Computed values

r2SCAN predicts that hexagonal ZrV6P4 (space group P-6m2, No. 187) has a volume of 13.6 Å3/atom. r2SCAN gives tetragonal HgAu2SiS4 (space group I-42m, No. 121) a net spin moment of 0.00 μ_B/atom. r2SCAN+rVV10 gives hexagonal TiNb4S8 (space group P6_3/mmc, No. 194) a volume of 18.0 Å3/atom. r2SCAN gives monoclinic BaMo2O6(SeO3) (space group P2_1, No. 4) a volume of 14.3 Å3/atom. r2SCAN+rVV10 gives orthorhombic BaInAlTe4 (space group I222, No. 23) a net spin moment of 0.00 μ_B/atom. r2SCAN predicts that cubic double perovskite Sr2MgWO6 has a bulk elastic modulus of 146 GPa. r2SCAN gives hexagonal LiI (space group P6_3mc, No. 186) a net spin moment of 0.00 μ_B/atom. r2SCAN gives rhombohedral Fe5Ge2 (space group R-3m, No. 166) a theoretical density of 8.12 g/cc, an energy relative to competing phases of 81 meV atom⁻¹, a cohesive energy (E_coh) of 4.43 eV atom⁻¹ and a density of states at the Fermi level of 0.47 per eV per atom. PBEsol+DMFT at 600 K with a fixed double counting, paramagnetic predicts that rhombohedral Cu3Mn3S8 (space group R-3m, No. 166) has a DMFT gap in the paramagnetic phase of 0.0 eV. r2SCAN+rVV10 predicts that BaInSb (space group Pnma) has a volume of 36.1 Å3/atom. In the lab, GeO2 (phase not stated) shows a cohesive energy of 5.01 eV per atom (heats of formation). In the lab, GeO2 (rutile, P42/mnm) shows a density of 6.286 g/cm³ (293 K, X-ray). r2SCAN gives α-PbO2-type GeO2 a theoretical density of 6.35 g/cc, an energy relative to competing phases of 36 meV atom⁻¹ and a cohesive energy (E_coh) of 4.97 eV atom⁻¹. As measured, GaN (F-43m) has a Young's modulus of 293 GPa (film, Berkovich nanoindentation). As measured, GaN (wurtzite, P63mc) has a shear modulus of 121 GPa (single crystal, indentation). r2SCAN+rVV10 predicts that zinc-blende GaN (space group F-43m, No. 216) has a modulus of elasticity in shear of 112 GPa and a modulus of elasticity in tension of 284 GPa. PBEsol gives orthorhombic Er3Fe2Si3 (space group Cmcm, No. 63) (remark: 4f levels left out) a calculated band-gap energy of 0.00 eV. PBEsol+DMFT at 600 K with a fixed double counting gives monoclinic Cr3Se4 (space group C2/m) a percentage of magnetic-ion-derived states at the poorer edge of the DMFT gap Eg, reported as 0 if Eg is zero or set by a wide band of 0.00 %. r2SCAN+rVV10 gives monoclinic Pd2PbBi (space group Cm, No. 8) a theoretical density of 12.56 g/cc, an energy relative to competing phases of 5 meV atom⁻¹, a cohesive energy (E_coh) of 3.93 eV atom⁻¹ and a density of states at the Fermi level of 0.33 per eV per atom. r2SCAN gives Zr6ZnBi2 (space group P-62m) a ΔHf of -0.41 eV atom⁻¹. PBEsol+DMFT at 600 K with a fixed double counting predicts that tetragonal Gd2CoOs3Ge4 (space group P-4m2, No. 115) has a percentage of magnetic-ion-derived states at the poorer edge of the DMFT gap Eg, reported as 0 if Eg is zero or set by a wide band of 0.00 %. r2SCAN gives the (110) cubic Ca6Zn2N surface (space group Fm-3m, No. 225) a γ_surf of 0.65 J m-2. r2SCAN predicts that tetragonal NdFe2Ge2 (space group I4/mmm, No. 139) has a ΔHf of -0.46 eV atom⁻¹. r2SCAN gives E-phase TiNiSi a net spin moment of 0.00 μ_B/atom. r2SCAN with spin-orbit coupling in second variation predicts that tetragonal YMnSi (space group P4/nmm, No. 129) has an orbital magnetic moment of the most magnetic atom (r2SCAN) of 0.003 μB. HSE06 predicts that tetragonal LiCdPS4 (space group I-4, No. 82) has a calculated Eg^dir of 4.33 eV. r2SCAN predicts that the (0001) rhombohedral Sc6IrO12 surface (space group R-3, No. 148) has an ionization potential of 6.31 eV. RPBE against the same mixture relaxed again gives X2-Sc2SiO5 (space group C2/c) (compare: mixture) an E_RPBE(compound) − E_RPBE(competing-phase mixture) of 7 meV atom⁻¹. r2SCAN predicts that the (0001) surface of Y3ZnIn2 (space group P-3m1) has a γ_surf of 1.12 J m-2. r2SCAN predicts that ScZrSb (space group I4/mmm) (no spin) has a volume of 22.4 Å3/atom. AFQMC on cohesion (with the RPA's size correction) predicts that tetragonal SrO2 (space group I4/mmm, No. 139) has an AFQMC cohesive energy of 4.509 eV atom⁻¹ and a fraction of the cohesive energy due to electron correlation of 47 %. r2SCAN+U gives FeScW2O8 (space group P-1) a calculated Eg^dir of 1.11 eV. r2SCAN gives the (21-30) hexagonal Cu2ZrSn surface (space group P6_3/mmc, No. 194) a γ_surf of 1.54 J m-2. r2SCAN+rVV10 gives monoclinic Sb3O4F (space group P2/c, No. 13) a volume of 15.9 Å3/atom. vdW-DF-cx predicts that Al2SbAs (space group I-42d) has a theoretical density of 4.01 g/cc and an energy relative to competing phases of 15 meV atom⁻¹. HSE06, with r2SCAN's spin-orbit correction predicts that tetragonal Sr3Ga2O6 (space group I4/mmm, No. 139) has a calculated cell absorber Eg of 2.90 eV.